## SmMnSi (space group P4/nmm), (100) surface, 7.8 Å film
GGA-PBEsol results
surface energy: 1.4 J/m²

## CaAu10Cu2 (space group P-1), neutral Au vacancy (12-fold site), 26-atom cell, from the pure elements
HSE results
remark: doubtful: it includes the strain energy of another functional's geometry
formation energy: 0.9 eV

## monoclinic Cl4 F2 Rb2 V1 (space group C2/m), (110) surface, film 5.6 angstroms in thickness
r²SCAN results
ionization potential: 6.4 eV

## orthorhombic Mo1 Ta1 W6 (space group Cmmm), Cr_Mo center, substitution level 1/4
HSE results
substitution energy: 1.6 eV

## double perovskite Ca2FeReO6
GGA-PBEsol results
remark: doubtful: differences from other cells or methods may come from unequal k-meshes, smearings or other settings
largest spin moment on one atom: 3.469 μB
expt.: ordered moment = 4.2 μB (monoclinic double perovskite, low-temperature phase 2, for Fe, 2 K, neutron powder diffraction)

## orthorhombic Mg1 O6 W2 (space group Pmn2_1), Sr_Mg center, substitution level 1/4
r2SCAN+SOC results
remark: doubtful: it includes the strain energy of another functional's geometry
substitution energy: -1.3 eV

## cubic Co2 Ta1 (space group Fd-3m), Li_Ta center, substitution level 1/8
r²SCAN results
remark: doubtful
net spin moment of the cell: 20.29 μB

## trigonal Ge2 P1 V6 (space group P31m), v_V^0 center (13-fold site), supercell size: 27 atoms, reference: pure elements
HSE results
remark: doubtful: it includes the strain energy of another functional's geometry
formation energy: 2.3 eV

## hexagonal molybdenum mononitride (MoN) (space group P6_3/mmc)
BLYP results
density of states within about 0.4 eV of the Fermi level: 0.449 states/eV per atom

## monoclinic Co1 Fe2 Pd8 (space group C2/m)
MVS results
density of states within about 0.4 eV of the Fermi level: 0.716 states/eV per atom
spin polarisation near the Fermi level: -59.70 %
largest spin moment on one atom: 3.418 μB

## cubic Ba1 Fe1 O3 (space group Pm-3m)
GGA-PBEsol results
density of states within about 0.4 eV of the Fermi level: 0.251 states/eV per atom
spin polarisation near the Fermi level: -23.45 %
largest spin moment on one atom: 2.755 μB

## trigonal Co3 Si2 (space group P-3m1), Al_Si center, substitution level 1/12
r2SCAN+SOC results
substitution energy: 0.9 eV

## CaAs2 (space group Pnma), (001) surface, 10.4 Å film
DFT-LDA results
work function: 3.8 eV

## trigonal As2 Cu2 La1 Sr1 (space group P-3m1), (11-20) surface, film 8.3 angstroms in thickness
r²SCAN results
mean distance to the nearest neighbour: 2.578 Å
distance between the film's outermost nuclei: 6.389 Å
shortest distance between two atoms: 2.304 Å

## orthorhombic zinc orthovanadate (Zn3V2O8) (space group Cmce), P_Zn center (site 1 of 2), substitution level 1/6
DD-RSH-CAM results
remark: doubtful
computed widest gap near the Fermi level: 1.770 eV
expt.: undoped Zn3V2O8 (Cmce): band gap = 2.96 eV (powder, UV-vis absorption edge with integrating sphere)

## monoclinic Ge3 Si1 Ti1 W1 (space group C2), (100) surface, film 8.4 angstroms in thickness
r2SCAN+SOC results
density of states within about 0.2 eV of the Fermi level: 0.439 states/eV per atom

## trigonal Cs1 Mo2 O8 V1 (space group P-3m1), (10-10) surface, film 9.8 angstroms in thickness
GGA-PBEsol results
largest spin moment on one atom: 0.558 μB

## trigonal As1 Ba1 Sb1 (space group P3m1), (11-20) surface, film 9.6 angstroms in thickness
r²SCAN results
surface energy: 0.3 J/m²

## orthorhombic Hg2 Mg1 Te3 (space group Imm2), (100) surface, film 9.2 angstroms in thickness
HSE results
mean distance to the nearest neighbour: 2.765 Å
distance between the film's outermost nuclei: 7.445 Å
shortest distance between two atoms: 2.740 Å

## As2 Ca1 Co4, (100) surface slab, ca. 14 Å thick, in the ordered crystal's own setting, outermost As sites occupied by Sb
HSE results
remark: doubtful
work function: 4.9 eV

## trigonal Cd5 Se5 Te1 Zn1 (space group P3), As_Se center (site 2 of 3), substitution level 1/15
r²SCAN results
remark: doubtful: the moment doesn't fit the electron count, so bands are partly filled on this k-mesh
net spin moment of the cell: 0.754 μB
largest spin moment on one atom: 0.183 μB

## Sn3PS4F3 (space group R3), neutral H interstitial, 33-atom cell
DD-PBE0 results
computed widest gap near the Fermi level: 1.835 eV
computed gap between filled and empty levels: 0.711 eV
net spin moment of the cell: 1 μB
largest spin moment on one atom: 0.154 μB

## scandium arsenide (ScAs), (001) surface slab, approximately 14 Å thick
GGA-PBEsol results
density of states within about 0.2 eV of the Fermi level: 0.136 states/eV per atom

## tetragonal Au1 P1 Sr1 (space group I-4m2), (100) surface, film 8.6 angstroms in thickness
r2SCAN+SOC results
work function: 3.2 eV